Calculated properties

formula & symmetry & case & method & remark & result & experiment \\
\hline
cubic SbAs3O6 & P4_332 & - & r2SCAN+rVV10 & - & density 4.50 g/cm3; decomposition energy ΔEd (compound minus competing phases) 10 meV/atom; cohesive energy per atom 4.24 eV atom⁻¹ & - \\
Li2PbGeS4 & I-42m & - & DFT (r2SCAN) & - & shear modulus G 20 GPa; Young's modulus E 51 GPa & - \\
monoclinic LiLaO2 & P2_1/c & - & DFT (r2SCAN) & - & volume per atom 13.1 Å³/atom & - \\
hexagonal KGe3TaO9 & P-6c2 & - & DFT (r2SCAN) & - & formation enthalpy -2.21 eV atom⁻¹ & - \\
tetragonal La2MgO4 & I4/mmm & ion: O, by: vacancy, directions: 1 & HSE06 (on a learned potential's structures, which DFT didn't relax again where its forces were small, with any size correction from that potential's own relaxations, and in HSE06's lattice) & here with no correction for the supercell's size & HSE06 migration energy for vacancy-mediated O diffusion along the most favorable pathway 0.77 eV & - \\
orthorhombic GaSBr & Pca2_1 & - & HSE06+D3 & - & calculated Eg 3.88 eV & - \\
Sr2MgH2S2 & I4/mmm & - & hybrid DFT (HSE06) & - & volume per atom 19.1 Å³/atom & - \\
hexagonal KZnP & P6_3/mmc & - & r2SCAN+rVV10 & - & magnetization M 0.00 μB per atom & - \\
rhombohedral CuTaO3(0001) & R-3 & - & DFT (r2SCAN) & - & surface energy σ 0.20 J/m2 & - \\
hexagonal Ta8Si3B12 & P-62m & - & DFT (r2SCAN) & - & volume per atom 11.1 Å³/atom & - \\
trigonal Ti4Pt2B9 & P3m1 & - & DFT (r2SCAN) & - & volume per atom 9.5 Å³/atom & - \\
hexagonal NbNi6Al(0001) & P6_3/mmc & no spin & DFT (r2SCAN) & - & surface energy σ 2.21 J/m2 & - \\
monoclinic ordered Ba0.2Ca0.8Te & C2/m & neutral vacant tellurium site & r2SCAN+rVV10 & - & ΔM_tot per vacancy 0.00 Bohr magnetons & - \\
monoclinic Fe3Ni6H8 & C2/m & - & a learned potential, on slabs that it relaxed and DFT didn't & - & average surface energy of the equilibrium crystal shape from slabs relaxed with a machine-learned potential rather than DFT 0.74 J/m2; percentage area of the dominant form in the equilibrium habit, from slabs optimised with a machine-learned interatomic potential and not DFT 57 %; flatness of the Wulff polyhedron based on surface slabs relaxed only with a machine-learned force field 1.04; elongation of the Wulff construction from slabs optimized with a machine learning interatomic potential but not with DFT 1.22; Wulff shape sphericity (MLIP-relaxed slabs, no DFT relaxation) 0.85 & - \\
SrH2S4 & P21 & - & rev-vdW-DF2 & - & volume per atom 18.7 Å³/atom & - \\
orthorhombic KYGeO4 & Pnma & - & r2SCAN+rVV10 & - & volume per atom 15.1 Å³/atom & - \\
monoclinic MnGaO3 & C2/m & - & hybrid DFT (HSE06) & - & calculated Eg 2.70 eV & - \\
tetragonal Na2SrC3 & I4/mmm & - & DFT (r2SCAN) & - & magnetization M 0.00 μB per atom & - \\
Ti5O4 & I4/m & (001) surface & DFT (r2SCAN) & - & work function φ 2.54 eV & - \\
tetragonal ordered Zr0.75Ti0.25O2(105) & I-42m & - & DFT (r2SCAN) & - & surface energy σ 1.44 J/m2 & - \\
beta-lithium orthophosphate & - & - & DFT (r2SCAN) & - & formation enthalpy -2.59 eV atom⁻¹ & formation enthalpy = -2096 kJ/mol (powder, 298.15 K, evaluated thermochemical data) \\
monoclinic CuSc15Ge8Se32 & C2/m & - & hybrid DFT (HSE06) & - & calculated Eg 0.00 eV & - \\
OsAsP & Pmn21 & start: r²SCAN & GW (G₀W₀@r2SCAN) & - & calculated Eg 1.10 eV & - \\
monoclinic Zn15Ni13Mn2O30(OH)2 & Cm & - & r2SCAN+U & - & shear modulus G 76 GPa; Young's modulus E 201 GPa & - \\
titanium(IV) oxide(B) & - & (100) slab, on: cation & r2SCAN+U & - & energy of adsorption of NH3 at a metal or metalloid ion site -1.08 eV & - \\
tetragonal Ni2Cu7Be8Pb & P4/nmm & - & DFT-PBEsol & - & bulk modulus K 113 GPa & - \\
orthorhombic Ti2GaAl4Ge & Cmmm & - & DFT-PBEsol & - & density 4.66 g/cm3; decomposition energy ΔEd (compound minus competing phases) -4 meV/atom; electronic DOS g(EF) 0.29 per eV per atom & - \\
rhombohedral CaNi4O8 & R-3m & - & r2SCAN+U & - & bulk modulus K 107 GPa & - \\
orthorhombic AlSi3C3N & Pmn2_1 & - & a search for surface states (r2SCAN) & may differ on a face or cut of like energy & calculated surface band gap 1.75 eV & - \\
trigonal ScCr5Te9 & P-3 & - & r2SCAN+rVV10 & - & bulk modulus K 48 GPa & - \\
chalcopyrite lithium indium ditelluride & - & antimony replacing tellurium & r2SCAN+rVV10, against HSE06's band edges & - & donor level below the CBM 1.89 eV; EA − EV 0.98 eV; depth ΔE of the deepest defect level from the closer of Ec and Ev 0.98 eV; peak position of the acceptor luminescence band 1.02 eV; classical barrier for nonradiative carrier capture 0.82 eV & - \\
tetragonal Co2Ni3P3 & I4/mmm & - & DFT (r2SCAN) & - & volume per atom 12.3 Å³/atom & - \\